Computed values

Compound & Space group & Functional & Result & measured \\
\hline
B4C & Cm & optB86b-vdW & volume 7.3 Å^3/atom & - \\
Tl$_{2}$Cu$_{2}$SnS$_{4}$ & Ibam, #72 & vdW-DF3-opt2 & unit cell dimension a 5.296 Å; b 11.382 Å; lattice constant c 13.494 Å & a = 5.379, b = 11.268, c = 13.413 Å (175 K, diffraction, on the paper's own axes) \\